Relaxed structures from a DFT study of Sr on Pb's site in Pb2ZrTiO6 (R3m)

They can include metastable forms and reference structures, such as a clean host or a free molecule. Learned potentials proposed many of the starting structures, and made any amorphous part.

A periodic cell (O78Pb25SrTi13Zr13), relaxed in r2SCAN:
130
Lattice="11.4679 -3.3105 4.7477 8.6009 1.6552 -9.4954 2.867 8.2762 9.4954" pbc="T T T"
O 9.948 2.436 -7.605
Ti 8.601 1.651 -6.245
O 7.186 0.836 -5.272
O 10.016 0.841 -5.274
O 12.895 0.833 -5.314
O 15.769 0.828 -5.31
O 8.597 3.289 -5.275
Pb 11.473 3.307 -4.773
Zr 11.482 -0.01 -3.865
Zr 17.203 0.001 -3.859
Zr 8.602 4.98 -3.862
O 12.987 -0.887 -2.857
O 15.68 -0.879 -2.867
O 18.719 -0.88 -2.855
O 5.794 1.745 -2.867
O 11.41 1.744 -2.865
O 17.202 1.757 -2.864
O 7.113 4.047 -2.865
O 10.083 4.043 -2.864
O 12.801 4.078 -2.879
Sr 8.605 1.65 -2.606
Pb 14.336 1.67 -2.421
Pb 11.474 6.623 -2.417
Ti 14.335 -1.657 -1.492
Ti 5.763 3.293 -1.492
Ti 11.441 3.293 -1.491
Ti 17.201 3.311 -1.495
O 2.852 -0.002 -0.561
O 14.337 -0.001 -0.566
O 4.301 2.472 -0.577
O 12.898 2.472 -0.576
O 15.762 2.482 -0.569
O 18.634 2.477 -0.563
O 11.455 4.966 -0.575
O 17.198 4.968 -0.566
O 12.892 7.447 -0.563
O 10.035 7.458 -0.56
O 8.599 -0.01 -0.54
O 7.159 2.485 -0.542
O 10.04 2.484 -0.542
Pb 5.746 0.006 -0.027
Pb 11.459 0.013 -0.028
Pb 17.202 0.002 -0.027
Pb 8.601 4.954 -0.027
Pb 14.328 4.963 -0.027
Zr 2.87 1.656 0.882
Zr 8.602 1.655 0.854
Zr 14.336 1.652 0.884
Zr 11.465 6.616 0.883
Zr 17.201 6.625 0.884
O 11.466 -1.556 1.884
O 4.386 0.777 1.881
O 7.083 0.777 1.883
O 10.117 0.777 1.884
O 12.817 0.776 1.885
O 15.863 0.767 1.869
O 2.867 3.412 1.879
O 8.598 3.406 1.883
O 14.34 3.408 1.881
O 20.069 3.415 1.891
O 7.252 5.744 1.884
O 9.945 5.741 1.882
O 12.984 5.736 1.877
O 15.677 5.748 1.881
O 18.718 5.744 1.88
O 11.467 8.37 1.892
Pb 8.603 -1.638 2.319
Pb 14.332 -1.642 2.331
Pb 5.752 3.309 2.316
Pb 11.46 3.302 2.314
Pb 17.199 3.311 2.328
Pb 8.601 8.275 2.326
Pb 14.34 8.282 2.327
Ti 5.74 0.003 3.248
Ti 8.601 4.959 3.25
Ti 14.331 4.961 3.25
Ti 11.463 0.003 3.25
Ti 20.069 4.972 3.257
O 10.031 -0.829 4.185
O 12.9 -0.829 4.181
O 5.735 1.659 4.179
O 11.465 1.658 4.186
O 17.209 1.656 4.17
O 4.304 4.14 4.18
O 7.163 4.136 4.184
O 10.034 4.131 4.18
O 12.898 4.131 4.181
O 15.768 4.138 4.18
O 18.628 4.148 4.184
O 8.607 6.621 4.182
O 14.32 6.622 4.18
O 20.066 6.626 4.187
Pb 8.603 1.66 4.722
Pb 14.336 1.652 4.721
Pb 5.724 6.614 4.726
Pb 11.469 6.616 4.722
Pb 17.217 6.615 4.724
Zr 5.728 3.307 5.636
Zr 11.467 3.316 5.636
Zr 17.204 3.306 5.628
Zr 8.587 8.266 5.632
O 7.249 2.429 6.633
O 9.946 2.437 6.635
O 12.984 2.431 6.633
O 15.677 2.438 6.626
O 5.724 5.062 6.633
O 11.47 5.08 6.617
O 17.208 5.06 6.631
O 4.377 7.393 6.63
O 7.074 7.396 6.639
O 10.137 7.447 6.632
O 12.789 7.456 6.628
Pb 11.471 0.004 7.073
Pb 8.606 4.964 7.075
Pb 14.335 4.961 7.077
Ti 14.338 1.655 7.999
Ti 5.728 6.621 8.004
Ti 11.467 6.651 8.006
O 12.902 0.819 8.93
O 14.334 3.312 8.927
O 7.159 5.787 8.934
O 10.026 5.796 8.92
O 12.907 5.799 8.918
O 15.773 5.783 8.933
O 18.643 5.797 8.932
Pb 11.468 3.331 9.473
Zr 14.332 4.97 10.378
O 12.81 4.094 11.374
O 8.596 6.719 11.381
Pb 14.337 4.966 14.219

A periodic cell (O78Pb25SrTi13Zr13, charge +2), relaxed in r2SCAN:
130
Lattice="11.4679 -3.3105 4.7477 8.6009 1.6552 -9.4954 2.867 8.2762 9.4954" pbc="T T T"
O 9.95 2.487 -7.619
Ti 8.606 1.612 -6.241
O 7.217 0.828 -5.257
O 10.033 0.824 -5.304
O 15.755 0.828 -5.317
O 12.854 0.904 -5.302
O 8.659 3.301 -5.315
Pb 11.614 3.101 -5.011
Zr 11.481 -0.027 -3.852
Zr 17.241 -0.05 -3.911
O 15.675 -0.829 -2.892
O 18.755 -0.837 -2.854
O 5.814 1.744 -2.903
O 17.096 1.744 -2.899
O 11.231 1.858 -2.937
O 12.573 4.161 -2.941
O 12.993 -0.82 -2.818
O 7.249 4.084 -2.831
Sr 8.573 1.467 -2.645
Pb 14.542 1.459 -2.51
O 8.703 3.901 -2.506
Pb 11.568 6.624 -2.457
Ti 14.337 -1.723 -1.522
Ti 5.721 3.232 -1.475
Ti 17.147 3.3 -1.545
Ti 11.57 3.173 -1.449
O 11.311 4.937 -0.66
O 2.826 -0.026 -0.575
O 14.467 -0.02 -0.564
O 7.14 2.439 -0.552
O 4.279 2.47 -0.61
O 10.058 2.481 -0.558
O 15.725 2.508 -0.597
O 18.543 2.482 -0.57
O 17.131 4.962 -0.584
O 12.873 7.421 -0.591
O 10.038 7.487 -0.561
O 8.581 -0.062 -0.514
O 12.911 2.436 -0.525
Pb 17.124 -0.206 -0.171
Pb 8.668 4.889 -0.128
Pb 11.498 9.81 -0.068
Pb 5.823 -0.004 -0.043
Pb 11.513 -0.038 -0.023
Pb 14.43 4.923 -0.034
Zr 20.046 1.849 0.572
Zr 2.914 1.61 0.836
Zr 8.647 1.641 0.823
Zr 14.428 1.607 0.889
Zr 11.47 6.556 0.856
Zr 17.195 6.618 0.868
O 16.073 0.847 1.813
O 2.814 3.397 1.835
O 11.477 -1.566 1.857
O 12.909 0.718 1.878
O 4.407 0.796 1.869
O 7.092 0.809 1.891
O 10.185 0.814 1.86
O 8.578 3.4 1.879
O 14.394 3.383 1.885
O 20.093 3.426 1.85
O 12.987 5.717 1.871
O 9.949 5.765 1.904
O 15.665 5.766 1.875
O 18.72 5.761 1.854
O 11.492 8.355 1.857
O 7.242 5.79 1.972
Pb 14.209 -1.76 2.274
Pb 8.633 -1.729 2.29
Pb 5.855 3.235 2.281
Pb 11.479 3.263 2.316
Pb 17.193 3.275 2.313
Pb 8.637 8.094 2.292
Pb 14.316 8.156 2.313
Ti 5.765 -0.04 3.217
Ti 11.472 -0.012 3.233
Ti 8.604 4.91 3.243
Ti 20.086 4.911 3.221
Ti 14.341 4.926 3.257
O 4.364 4.177 4.122
O 12.88 -0.856 4.18
O 10.027 -0.79 4.178
O 5.67 1.648 4.179
O 11.517 1.643 4.177
O 17.244 1.635 4.181
O 7.183 4.099 4.216
O 10.066 4.112 4.155
O 12.918 4.125 4.19
O 15.789 4.15 4.175
O 18.634 4.166 4.184
O 8.646 6.594 4.203
O 14.334 6.629 4.195
O 20.059 6.633 4.152
Pb 8.575 1.63 4.685
Pb 14.315 1.638 4.698
Pb 5.719 6.511 4.677
Pb 11.452 6.536 4.685
Pb 17.255 6.53 4.689
Zr 5.658 3.253 5.625
Zr 11.453 3.262 5.64
Zr 17.237 3.259 5.613
Zr 8.572 8.212 5.635
O 7.178 2.432 6.628
O 15.671 2.442 6.585
O 9.867 2.47 6.599
O 13.004 2.466 6.637
O 5.649 5.038 6.608
O 11.473 5.051 6.596
O 17.215 5.071 6.612
O 4.375 7.407 6.632
O 7.058 7.366 6.638
O 10.13 7.42 6.643
O 12.792 7.446 6.638
Pb 11.623 -0.283 6.846
Pb 8.604 4.876 7.032
Pb 14.295 4.868 7.011
Ti 14.399 1.641 7.953
Ti 5.754 6.59 7.989
Ti 11.469 6.622 7.984
O 13.013 0.782 8.949
O 14.387 3.305 8.903
O 10.034 5.738 8.906
O 12.895 5.74 8.896
O 7.141 5.763 8.926
O 15.796 5.814 8.949
O 18.696 5.808 8.91
Pb 11.456 3.48 9.432
Zr 14.345 4.937 10.342
O 12.792 4.137 11.351
O 8.598 6.723 11.373

A periodic cell (O78Pb25SrTi13Zr13, charge +4), relaxed in r2SCAN:
130
Lattice="11.4679 -3.3105 4.7477 8.6009 1.6552 -9.4954 2.867 8.2762 9.4954" pbc="T T T"
O 9.967 2.447 -7.495
Ti 8.633 1.749 -6.153
O 10.011 0.733 -5.297
O 12.859 0.901 -5.298
O 7.236 0.804 -5.229
O 15.741 0.86 -5.25
Pb 11.626 3.238 -5.001
O 8.741 3.18 -4.937
Zr 17.295 -0.003 -3.852
Zr 11.486 0.079 -3.828
O 11.219 1.945 -2.958
O 5.826 1.817 -2.913
O 17.145 1.796 -2.884
O 12.602 4.218 -2.931
O 12.988 -0.762 -2.783
O 15.678 -0.728 -2.837
O 18.722 -0.864 -2.725
Sr 8.575 1.625 -2.633
O 7.309 4.145 -2.65
Pb 14.568 1.548 -2.485
Pb 11.559 6.646 -2.474
O 8.62 4.215 -2.01
Ti 14.335 -1.661 -1.489
Ti 5.7 3.199 -1.454
Ti 17.166 3.358 -1.528
Ti 11.572 3.22 -1.42
O 11.25 4.95 -0.681
O 7.105 2.315 -0.57
O 4.283 2.467 -0.556
O 15.798 2.498 -0.566
O 18.645 2.518 -0.56
O 12.94 7.377 -0.552
O 10.183 7.614 -0.646
O 2.789 -0.008 -0.533
O 8.61 -0.048 -0.468
O 14.479 0.007 -0.492
O 10.136 2.373 -0.545
O 12.954 2.507 -0.511
O 17.136 4.983 -0.547
O 6.027 4.871 -0.414
Pb 17.051 -0.168 -0.19
Pb 5.768 0.055 -0.02
Pb 11.478 0.067 -0.015
Pb 14.445 4.953 -0.031
Pb 11.508 9.822 0.008
Pb 8.294 5.14 0.102
Zr 20.057 1.869 0.65
Zr 8.627 1.663 0.795
Zr 11.49 6.573 0.815
Zr 14.444 1.64 0.928
Zr 2.85 1.651 0.901
Zr 17.215 6.655 0.926
O 8.482 3.552 1.656
O 9.724 5.873 1.651
O 20.225 3.504 1.794
O 11.531 -1.507 1.887
O 4.401 0.822 1.888
O 12.882 0.846 1.935
O 10.153 0.855 1.913
O 16.077 0.91 1.922
O 2.843 3.434 1.868
O 14.462 3.427 1.878
O 12.893 5.651 1.939
O 15.613 5.838 1.868
O 11.446 8.311 1.867
O 7.117 0.844 1.95
O 18.626 5.676 1.977
O 7.113 5.785 2.022
Pb 14.184 -1.76 2.316
Pb 8.608 -1.623 2.324
Pb 11.552 3.237 2.264
Pb 5.772 3.292 2.259
Pb 17.19 3.344 2.29
Pb 8.73 8.281 2.287
Pb 14.312 8.268 2.337
Ti 5.781 0.022 3.24
Ti 20.162 4.988 3.211
Ti 11.466 0.014 3.253
Ti 8.553 4.996 3.286
Ti 14.345 4.995 3.258
O 10.079 4.154 4.038
O 15.902 4.167 4.121
O 4.371 4.258 4.142
O 10.02 -0.8 4.191
O 12.885 -0.8 4.236
O 11.503 1.645 4.237
O 5.657 1.682 4.22
O 13.017 4.044 4.218
O 7.23 4.084 4.214
O 8.639 6.623 4.209
O 14.341 6.611 4.247
O 20.01 6.613 4.239
O 18.907 3.868 4.274
Pb 8.578 1.652 4.691
Pb 14.217 1.694 4.672
Pb 5.698 6.61 4.73
Pb 11.513 6.763 4.674
Pb 17.25 6.766 4.716
Zr 5.685 3.302 5.644
Zr 11.423 3.405 5.581
Zr 8.586 8.271 5.648
Zr 17.122 3.4 5.671
O 12.858 2.361 6.644
O 9.908 2.493 6.6
O 15.577 2.541 6.594
O 5.732 5.09 6.619
O 11.531 5.109 6.616
O 17.252 5.16 6.611
O 7.19 2.448 6.672
O 4.349 7.42 6.654
O 7.056 7.452 6.664
O 10.129 7.467 6.69
O 12.802 7.51 6.657
Pb 11.655 0.241 6.828
Pb 14.23 5.079 7.031
Pb 8.589 4.973 7.091
Ti 14.4 1.719 7.98
Ti 5.765 6.61 8.02
Ti 11.453 6.683 8.007
O 12.997 0.741 8.943
O 14.282 3.334 8.94
O 7.197 5.823 8.932
O 12.935 5.824 8.901
O 18.715 5.886 8.936
O 10.075 5.735 8.963
O 15.813 5.803 8.951
Pb 11.476 3.508 9.407
Zr 14.332 5.01 10.361
O 12.724 4.287 11.358
O 8.634 6.746 11.429

A periodic cell (O78Pb25SrTi13Zr13, charge +3, atomic moments summing to 0.9 μB), relaxed in r2SCAN:
130
Lattice="11.4679 -3.3105 4.7477 8.6009 1.6552 -9.4954 2.867 8.2762 9.4954" pbc="T T T"
O 9.94 2.526 -7.567
Ti 8.617 1.68 -6.202
O 7.223 0.817 -5.262
O 10.041 0.788 -5.323
O 15.754 0.821 -5.309
O 12.867 0.916 -5.295
O 8.716 3.229 -5.105
Pb 11.614 3.138 -5.015
Zr 17.276 -0.019 -3.883
Zr 11.494 0.01 -3.85
O 11.217 1.89 -2.955
O 15.683 -0.817 -2.896
O 5.825 1.786 -2.915
O 17.056 1.771 -2.895
O 12.587 4.172 -2.932
O 12.999 -0.793 -2.803
O 18.74 -0.828 -2.781
O 7.262 4.097 -2.781
Sr 8.585 1.507 -2.651
Pb 14.549 1.501 -2.512
Pb 11.525 6.647 -2.447
O 8.607 4.019 -2.334
Ti 14.328 -1.697 -1.522
Ti 5.7 3.22 -1.464
Ti 17.155 3.329 -1.549
Ti 11.573 3.191 -1.442
O 11.311 4.941 -0.656
O 2.799 -0.016 -0.555
O 14.503 -0.002 -0.554
O 7.119 2.391 -0.561
O 4.273 2.497 -0.572
O 10.067 2.461 -0.573
O 15.728 2.548 -0.584
O 18.556 2.474 -0.582
O 17.169 4.979 -0.576
O 12.858 7.442 -0.607
O 10.027 7.473 -0.571
O 8.591 -0.056 -0.507
O 12.911 2.439 -0.521
Pb 17.066 -0.196 -0.204
Pb 5.843 0.01 -0.043
Pb 11.5 -0.003 -0.019
Pb 14.443 4.915 -0.031
Pb 8.617 4.984 0.018
Pb 11.508 9.824 -0.038
Zr 20.045 1.869 0.552
Zr 2.914 1.599 0.844
Zr 8.645 1.651 0.806
Zr 14.433 1.618 0.9
Zr 11.493 6.576 0.853
Zr 17.192 6.64 0.879
O 16.071 0.873 1.843
O 2.771 3.412 1.823
O 8.556 3.44 1.829
O 20.081 3.439 1.825
O 11.486 8.363 1.846
O 11.488 -1.551 1.877
O 12.901 0.745 1.886
O 4.413 0.826 1.895
O 7.106 0.816 1.902
O 10.181 0.838 1.873
O 14.369 3.399 1.882
O 12.995 5.745 1.886
O 7.265 5.803 1.919
O 9.94 5.774 1.877
O 15.682 5.756 1.882
O 18.734 5.796 1.862
Pb 14.173 -1.776 2.268
Pb 8.612 -1.69 2.312
Pb 5.856 3.244 2.27
Pb 11.505 3.254 2.306
Pb 17.184 3.312 2.301
Pb 8.682 8.185 2.304
Pb 14.306 8.176 2.326
Ti 5.776 -0.02 3.228
Ti 11.471 0 3.238
Ti 20.081 4.948 3.225
Ti 14.343 4.949 3.263
Ti 8.599 4.952 3.278
O 10.048 4.111 4.138
O 4.348 4.175 4.12
O 10.024 -0.761 4.199
O 12.863 -0.836 4.216
O 17.358 1.635 4.173
O 5.704 1.661 4.198
O 11.527 1.653 4.193
O 7.176 4.124 4.197
O 12.922 4.135 4.19
O 15.786 4.111 4.163
O 18.637 4.186 4.181
O 8.638 6.615 4.206
O 14.357 6.628 4.212
O 20.082 6.643 4.178
Pb 8.563 1.648 4.684
Pb 14.302 1.661 4.669
Pb 5.708 6.562 4.691
Pb 11.487 6.615 4.687
Pb 17.284 6.607 4.694
Zr 5.651 3.279 5.63
Zr 11.447 3.306 5.627
Zr 17.22 3.312 5.609
Zr 8.579 8.243 5.641
O 15.679 2.42 6.569
O 7.189 2.488 6.644
O 9.885 2.467 6.598
O 12.983 2.45 6.622
O 5.662 5.076 6.599
O 11.479 5.081 6.596
O 17.199 5.089 6.621
O 4.39 7.451 6.621
O 12.805 7.466 6.634
O 7.064 7.41 6.656
O 10.141 7.461 6.651
Pb 11.75 -0.091 6.777
Pb 8.598 4.896 7.038
Pb 14.275 4.941 7.013
Ti 14.422 1.68 7.941
Ti 5.755 6.592 7.988
Ti 11.462 6.64 7.983
O 12.988 0.792 8.91
O 14.401 3.324 8.893
O 7.137 5.767 8.926
O 10.034 5.766 8.91
O 12.904 5.756 8.89
O 18.704 5.843 8.913
O 15.802 5.841 8.96
Pb 11.445 3.496 9.426
Zr 14.328 4.96 10.345
O 12.806 4.13 11.356
O 8.601 6.741 11.384

A periodic cell (O36Pb11SrTi6Zr6), relaxed in r2SCAN with forces of up to 0.15 eV/Å left:
60
Lattice="5.7339 -6.621 -4.7477 -2.867 8.2762 -4.7477 5.7339 6.621 4.7477" pbc="T T T"
O 4.304 2.303 -7.595
Ti 2.835 1.597 -6.227
O 5.794 -1.73 -5.271
O 4.289 0.725 -5.291
O 1.43 5.706 -5.296
O 7.146 5.687 -5.277
O 4.306 5.77 -5.276
O 3.003 3.238 -5.248
Pb 5.708 3.288 -4.792
Zr 5.75 -0.05 -3.865
Zr 2.828 4.915 -3.87
Zr 8.601 4.919 -3.853
O 4.201 -0.912 -2.864
O 5.557 1.718 -2.871
O 7.139 3.941 -2.855
O 4.436 4.146 -2.854
O 2.931 6.664 -2.85
O 4.252 9.004 -2.854
O 7.246 -0.896 -2.817
O 1.439 3.898 -2.829
O 8.605 6.663 -2.829
O 1.55 9.003 -2.847
O 7.322 9.067 -2.81
Sr 2.85 1.555 -2.599
Pb 5.58 6.46 -2.462
Pb 5.875 -3.35 -2.423
Pb 8.657 1.687 -2.411
Pb -0.081 6.699 -2.44
Ti 2.902 -1.685 -1.481
Ti 8.646 -1.694 -1.469
Ti 5.726 3.22 -1.493
Ti 0.041 3.264 -1.481
Ti 2.864 8.23 -1.493
O 7.127 2.352 -0.557
O 10.009 2.462 -0.557
O 5.8 4.918 -0.562
O 4.306 7.371 -0.554
O 2.968 9.878 -0.558
O 2.894 -0.07 -0.527
O 8.638 -0.061 -0.515
O 1.38 2.357 -0.519
O 4.276 2.496 -0.542
O 1.437 7.437 -0.532
O 4.292 12.401 -0.548
O 7.233 7.471 -0.418
Pb 0.079 -0.023 -0.034
Pb 5.822 -0.039 -0.037
Pb 2.845 4.896 -0.015
Pb 8.599 4.922 -0.036
Pb 5.676 9.852 -0.018
Zr 2.918 1.608 0.85
Zr 8.655 1.602 0.898
Zr 5.72 6.54 0.882
O 2.751 3.35 1.896
O 8.497 3.374 1.877
O 4.223 5.632 1.907
O 7.276 5.777 1.917
O 5.693 8.299 1.891
O 4.415 10.67 1.887
Pb 5.866 3.245 2.318

A periodic cell (O36Pb11SrTi6Zr6, charge +4), relaxed in r2SCAN with forces of up to 0.14 eV/Å left:
60
Lattice="5.7339 -6.621 -4.7477 -2.867 8.2762 -4.7477 5.7339 6.621 4.7477" pbc="T T T"
O 3.089 0.15 -7.608
O 4.096 2.617 -7.576
Ti 2.933 1.605 -6.201
O 2.646 3.267 -5.243
O 4.444 5.719 -5.195
O 1.47 5.964 -5.214
O 7.435 6.349 -5.218
O 5.698 -1.865 -5.145
O 4.281 0.927 -5.119
Pb 0.156 3.274 -4.889
Pb 5.845 3.251 -4.778
Pb 8.407 8.274 -4.569
Zr 5.673 -0.105 -3.867
Zr 2.906 4.974 -3.877
Zr 8.711 4.976 -3.923
O 0.258 1.8 -2.971
O 3.185 -3.276 -2.873
O 7.082 4.293 -2.92
O 1.395 8.782 -2.877
O 7.127 8.844 -2.897
O 7.21 -0.985 -2.804
Sr 2.89 1.672 -2.798
O 5.955 1.719 -2.838
O 4.299 3.879 -2.811
O 1.31 4.189 -2.783
O 2.953 6.637 -2.754
O 4.143 9.137 -2.815
Pb 8.441 1.631 -2.572
Pb 5.828 -3.439 -2.499
O 4.165 -0.561 -2.547
Pb 0.235 6.565 -2.519
Pb 5.727 6.57 -2.528
Ti 2.958 -1.872 -1.741
Ti -0.071 3.292 -1.604
Ti 8.532 -1.578 -1.533
Ti 5.633 3.246 -1.509
Ti 2.902 8.332 -1.523
O 1.723 0.851 -0.713
O 8.372 0.046 -0.572
O 1.59 2.314 -0.603
O 7.333 2.673 -0.586
O 5.706 4.921 -0.567
O 7.244 7.328 -0.563
O 2.688 9.973 -0.555
O 4.447 12.442 -0.555
O 10.382 1.989 -0.514
O 4.418 2.259 -0.491
O 1.489 7.29 -0.502
O 4.293 7.489 -0.525
Pb 8.296 4.946 -0.385
Pb 5.704 -0.1 -0.193
Pb 2.883 5.254 -0.209
Zr 8.487 1.602 0.813
Zr 5.725 6.654 0.871
Zr 2.977 1.748 1.022
O 7.241 5.591 1.829
O 4.188 5.813 1.873
O 3.065 3.353 2.124
O 4.27 10.573 2.054
Pb 5.708 3.604 2.257

A periodic cell (O36Pb11SrTi6Zr6, charge +4), relaxed in r2SCAN with forces of up to 0.15 eV/Å left:
60
Lattice="5.7339 -6.621 -4.7477 -2.867 8.2762 -4.7477 5.7339 6.621 4.7477" pbc="T T T"
O 4.249 2.228 -7.501
Ti 2.876 1.651 -6.189
O 7.211 5.753 -5.365
O 6.207 -1.606 -5.27
O 1.447 5.771 -5.303
O 4.168 0.674 -5.182
O 2.96 3.253 -5.197
Pb 6.027 3.277 -5.074
O 4.416 5.821 -5.095
Pb 2.96 -1.69 -4.852
Pb 8.439 8.133 -4.803
Zr 2.781 4.985 -3.967
Zr 8.759 4.947 -3.877
Zr 5.689 0.142 -3.794
O 7.112 3.958 -2.979
O 4.306 -0.999 -2.878
O 1.414 3.909 -2.936
O 1.566 9.297 -2.939
O 1.593 -0.756 -2.8
O 7.25 -0.808 -2.779
O 2.624 6.715 -2.796
O 8.363 6.655 -2.811
O 4.261 8.959 -2.818
O 7.261 9.122 -2.787
Sr 2.764 1.642 -2.709
O 5.405 1.795 -2.673
O -1.276 4.224 -2.678
Pb 5.43 -3.296 -2.586
Pb 8.808 1.438 -2.556
O 4.315 4.297 -2.503
Pb 5.862 6.655 -2.518
Pb 0.102 6.505 -2.423
Ti 0.029 3.176 -1.56
Ti 6.015 3.361 -1.624
Ti 2.815 -1.596 -1.52
Ti 2.937 8.204 -1.511
Ti 8.585 -1.722 -1.419
O 3.873 3.643 -1.29
O 8.826 -0.015 -0.575
O 3.096 0.084 -0.594
O 6.11 4.993 -0.589
O 2.892 9.972 -0.583
O 7.089 2.386 -0.509
O 1.527 2.527 -0.52
O 4.235 7.383 -0.517
O 1.354 7.686 -0.451
O 10.106 2.599 -0.435
O 7.096 7.636 -0.416
O 4.345 12.556 -0.441
Pb 5.833 9.807 -0.173
Pb 5.637 -0.052 -0.058
Pb 2.529 4.809 0.199
Zr 5.766 6.485 0.797
Zr 2.672 1.474 0.895
Zr 8.575 1.636 0.881
O 4.1 5.657 1.67
O 2.811 3.383 1.826
O 8.593 3.37 1.954
O 5.62 8.281 1.986
Pb 5.688 3.147 2.243

A periodic cell (O36Pb11SrTi6Zr6, charge +4), relaxed in HSE06 with forces of up to 0.17 eV/Å left:
60
Lattice="5.7339 -6.621 -4.7477 -2.867 8.2762 -4.7477 5.7339 6.621 4.7477" pbc="T T T"
O 4.174 2.591 -7.564
Ti 2.954 1.744 -6.194
O 7.186 5.769 -5.473
O 4.426 0.772 -5.415
O 1.427 5.776 -5.328
O 4.471 5.681 -5.236
O 6.065 -1.765 -5.091
O 3.058 3.178 -4.985
Pb 5.915 3.365 -5.027
Pb 2.881 -1.66 -4.771
Zr 2.834 5.145 -4.124
Zr 5.633 0.117 -3.803
Zr 8.691 4.896 -3.841
O 5.494 1.969 -2.977
O 6.951 4.209 -2.979
O 2.911 6.827 -2.985
O 4.1 -0.724 -2.896
O 8.589 6.731 -2.924
O 4.175 9.194 -2.907
Pb 5.806 -3.453 -2.762
O -1.21 4.242 -2.755
O 7.149 -0.655 -2.681
O 1.437 9.117 -2.712
Pb 8.667 1.441 -2.552
Sr 2.787 1.633 -2.644
O 1.587 4.148 -2.642
O 7.22 9.159 -2.632
Pb -0.045 6.566 -2.497
Pb 6.058 6.594 -2.528
O 2.869 4.269 -1.99
Ti 2.973 8.212 -1.616
Ti 2.819 -1.656 -1.511
Ti 8.63 -1.647 -1.465
Ti -0.012 3.144 -1.483
Ti 5.873 3.222 -1.442
O 5.74 4.943 -0.666
O 4.49 7.609 -0.691
O 8.753 -0.025 -0.555
O 1.387 2.319 -0.614
O 7.239 2.44 -0.625
O 4.303 12.426 -0.554
O 2.841 -0.082 -0.464
O 4.459 2.383 -0.513
O 7.321 7.413 -0.474
O 2.963 9.894 -0.514
O 10.118 2.535 -0.426
O 1.745 7.196 -0.445
Pb 5.589 9.743 -0.253
Pb 0.166 -0.113 -0.099
Pb 5.728 0.138 -0.095
Pb 2.476 5.134 0.107
Zr 5.759 6.557 0.745
Zr 2.92 1.64 0.773
Zr 8.685 1.634 0.896
O 2.629 3.569 1.61
O 3.985 5.839 1.566
O 8.555 3.44 1.845
O 5.707 8.383 1.83
O 7.154 5.769 1.937
Pb 5.856 3.217 2.263

A periodic cell (O36Pb11SrTi6Zr6, charge +3, net moment 1 μB), relaxed in HSE06 with forces of up to 0.30 eV/Å left:
60
Lattice="5.7339 -6.621 -4.7477 -2.867 8.2762 -4.7477 5.7339 6.621 4.7477" pbc="T T T"
O 4.215 2.575 -7.581
Ti 2.902 1.761 -6.188
O 5.782 -1.634 -5.297
O 4.33 0.855 -5.342
O 4.393 5.825 -5.313
O 7.195 5.815 -5.293
O 1.366 5.858 -5.319
O 2.969 3.291 -5.125
Pb 5.979 3.152 -4.998
Pb -2.704 8.16 -4.805
Pb 2.936 -1.671 -4.743
Zr 2.851 5.213 -4.269
Zr 5.729 0.019 -3.873
Zr 8.626 4.907 -3.843
O 4.173 -0.765 -2.889
O 5.543 1.909 -2.945
O -1.222 4.177 -2.87
O 6.945 4.189 -2.897
O 2.935 6.719 -2.867
O 8.637 6.72 -2.874
O 1.551 9.112 -2.852
O 4.222 9.137 -2.852
Pb 6.064 -3.465 -2.778
O 7.278 -0.702 -2.835
O 1.521 4.125 -2.784
O 7.267 9.097 -2.726
Sr 2.866 1.444 -2.638
Pb 8.672 1.367 -2.503
O 2.783 3.973 -2.462
Pb 6.013 6.591 -2.465
Pb -0.176 6.571 -2.447
Pb 2.99 11.456 -2.448
Ti 2.884 8.156 -1.582
Ti 2.81 -1.658 -1.511
Ti 8.741 -1.652 -1.463
Ti -0.073 3.215 -1.441
Ti 5.876 3.216 -1.449
O 7.171 2.414 -0.559
O 4.362 2.482 -0.581
O 5.678 4.965 -0.625
O 4.266 12.462 -0.564
O 2.772 -0.009 -0.533
O 8.642 0.003 -0.518
O 1.373 2.544 -0.49
O 10.047 2.514 -0.489
O 7.244 7.468 -0.509
O 1.452 7.578 -0.533
O 4.335 7.572 -0.52
O 2.912 9.961 -0.544
Pb 5.508 9.731 -0.194
Pb 5.847 0.156 -0.058
Pb 2.866 4.967 0.021
Zr 2.965 1.638 0.773
Zr 5.762 6.582 0.83
Zr 8.695 1.638 0.936
O 2.796 3.456 1.845
O 8.527 3.444 1.862
O 4.214 5.845 1.921
O 7.262 5.815 1.881
O 5.814 8.418 1.871

A periodic cell (O36Pb11SrTi6Zr6, charge +2), relaxed in HSE06 with forces of up to 0.19 eV/Å left:
60
Lattice="5.7339 -6.621 -4.7477 -2.867 8.2762 -4.7477 5.7339 6.621 4.7477" pbc="T T T"
O 4.214 2.529 -7.613
Ti 2.923 1.702 -6.226
O 5.738 -1.613 -5.273
O 4.303 0.864 -5.315
O 2.947 3.335 -5.291
O 7.207 5.825 -5.313
O 1.364 5.854 -5.294
O 4.429 5.824 -5.208
Pb 5.976 3.165 -4.991
Pb 3.009 -1.669 -4.74
Zr 2.843 5.159 -4.178
Zr 5.775 0 -3.829
Zr 8.646 4.905 -3.85
O 4.17 -0.758 -2.89
O 5.532 1.916 -2.926
O -1.214 4.181 -2.881
O 6.938 4.21 -2.912
O 8.563 6.72 -2.877
O 2.886 6.766 -2.864
O 1.53 9.124 -2.851
O 1.467 4.145 -2.82
O 4.217 9.146 -2.847
O 7.282 9.125 -2.791
Pb 5.93 -3.558 -2.679
O 7.252 -0.687 -2.728
Sr 2.854 1.494 -2.65
Pb 8.73 1.332 -2.501
O 2.877 3.933 -2.505
Pb 6.007 6.588 -2.5
Pb -0.026 6.56 -2.411
Pb 2.973 11.49 -2.433
Ti 8.69 -1.694 -1.494
Ti 2.833 -1.637 -1.506
Ti -0.029 3.247 -1.454
Ti 5.872 3.211 -1.462
Ti 2.914 8.198 -1.546
O 5.622 4.983 -0.665
O 2.816 0.003 -0.551
O 2.865 9.966 -0.551
O 4.267 12.477 -0.567
O 8.694 0.015 -0.522
O 7.162 2.439 -0.55
O 4.351 2.541 -0.547
O 10.07 2.547 -0.494
O 1.401 2.564 -0.512
O 7.215 7.506 -0.513
O 1.425 7.573 -0.526
O 4.316 7.577 -0.516
Pb 2.918 4.84 -0.121
Pb 5.645 9.756 -0.123
Pb 2.948 14.759 -0.087
Pb 5.805 0.116 -0.022
Zr 2.935 1.633 0.792
Zr 5.756 6.556 0.825
Zr 8.676 1.642 0.904
O 2.79 3.436 1.886
O 8.568 3.445 1.858
O 4.218 5.842 1.914
O 7.251 5.797 1.875
O 5.778 8.38 1.867
